First-principles data

| Crystal | Symmetry | Case | measured | Method | Calculated band gap [eV] |
|---|---|---|---|---|---|
| BeCd2Se2Te | P3m1 | fixed BeZn2Se2Te cell | - | SCAN0 | 3.3 |
| ScFe4Ga | F-43m | ↑↑ spin arrangement | - | WC | 0.0 |
| COSe | R3m | (10-10) in-plane biaxial strain of +3% | - | TASK | 5.4 |
| RbNa2AgO2 | I4/mmm | on the lattice of CsNa2AgO2 | - | HSE06 | 3.0 |
| Mo3Cr2 | P4/mmm | +2.4% uniaxial strain along [001] | - | r2SCAN | 0.0 |
| FePd3 | Pmmn | spins 90° spiral | FePd3 (Pm-3m): band gap 0 eV (a metal, no gap) | WC | 0.0 |
| ZnCu2In2S5 | P1 | - | - | HSEsol | 0.9 |
| C6H7N3OS | P21/c | at p = 2 GPa | - | HSE06+D3 | 3.2 |
| 1T-palladium diselenide | - | ε_[1-100] = -1%, uniaxial | unstrained PdSe2 (layered pentagonal, Pbca): band gap 0.49 eV (300 K, photoconductor spectral response) | LDA | 0.0 |
| AuIn | Pnma | +3.6% [100] uniaxial strain, lateral dimensions fixed | unstrained AuIn (phase not stated): band gap 0 eV (a metal, no gap) | rMS-RPBEl | 0.0 |
| In5AlN3As3 | P3m1 | on the lattice of In5AlN3P3 | - | LDA | 0.0 |
| Ge7Si | Cm | +0.75% uniaxial strain along [100] | - | r2SCAN | 0.5 |